Calculated properties

Crystal, Space group, System, Method, Remark, E_form [eV per atom], experiment
ordered Ge0.3Si0.7, #8, -, r²SCAN, doubtful: it includes the strain energy of another functional's geometry, 0.02, -
dyscrasite (Ag3Sb), #25, -, PBE+D3(BJ), doubtful: it includes the strain energy of another functional's geometry, 0.08, "formation enthalpy = 1.13 kJ/mol, or 0.002928 eV/atom (powder, EMF of galvanic cells against temperature)"
AuCu3Sn4, #10, -, PBEsol, -, -0.10, -
ordered MgS0.875Se0.125, #156, -, RPBE, doubtful: it includes the strain energy of another functional's geometry, -1.32, -
ordered Ga0.8Al0.2Sb, #160, -, optB88-vdW, -, -0.19, -
ordered Co2Hf0.5Zr0.5Si2, #65, -, r²SCAN, doubtful: it includes the strain energy of another functional's geometry, -0.74, -
VTa2NbO8, #44, -, optB88-vdW, doubtful: it includes the strain energy of another functional's geometry, -2.91, -
YZn5, P6/mmm, -, WC, -, -0.31, -
CsAu3S2, P-3m1, -, r²SCAN, -, -0.58, -
ordered TaTe0.25Se1.75, #156, -, LDA, -, -0.76, -
Co5NiSi3, #38, -, PBEsol, -, -0.42, -
Mg3HgO4, Cmmm, -, PBE+D3(BJ), -, -2.20, -
ZrPtS4, #2, -, PET-OMAD-S+D3(BJ) (machine-learned potential), -, -1.04, -
ordered Hg0.5Mg0.5Se, #156, "P3m1 ordering, 25% unlike pairs", RPBE, doubtful: it includes the strain energy of another functional's geometry, -0.60, -
ordered NiS0.5Se0.5, #99, -, LDA, doubtful: it includes the strain energy of another functional's geometry, -0.32, -
TaTi3Si8, #25, -, RPBE, -, -0.46, -
HfSiC2, P-4m2, -, r2SCAN+rVV10, -, -0.12, -
Ba2SrTi3O9, Pmm2, -, PBE, -, -3.11, -
ordered HfGe0.5Si0.5O4, #65, -, MACE-MPA-0 (machine-learned potential), -, -2.89, -
HfZrTi2N4, Cmme, -, PBE, -, -1.67, -
rhombohedral KNbO3, R3m, started as R3c, r2SCAN+D3(BJ)-ATM, -, -2.81, "KNbO3 (orthorhombic perovskite, Amm2): formation enthalpy = -1336 kJ/mol, or -2.769 eV/atom (powder, 298 K, oxide melt solution calorimetry with thermochemical cycle)"
GePb5C2, #160, -, PET-MAD-S 1.6 (machine-learned potential), -, 0.79, -
Ba2SnS4, Ama2, -, PBE, -, -1.46, -
Cs4Mg3CoF12, #166, -, PBE+U, -, -3.28, -
ordered In0.5Ga0.5P0.5As0.5, #160, -, PBE, -, -0.30, -
In3La3TlGa2, #174, -, r²SCAN, doubtful: it includes the strain energy of another functional's geometry, -0.62, -
Sn2AuIn, #225, -, PBEsol, doubtful: it includes the strain energy of another functional's geometry, 0.04, -
Pb2ZrHfO6, Amm2, -, MACE-MPA-0 (machine-learned potential), -, -2.65, -
CuFe7C2, P4/mmm, -, AM05, doubtful: it includes the strain energy of another functional's geometry, 0.18, -
La3ScO6, Cm, -, BLYP+D3(BJ)-ATM, -, -3.68, -
Co3Pd, #187, -, LDA, doubtful: it includes the strain energy of another functional's geometry, 0.12, -
SrAlGeH, #156, -, r²SCAN, -, -0.61, -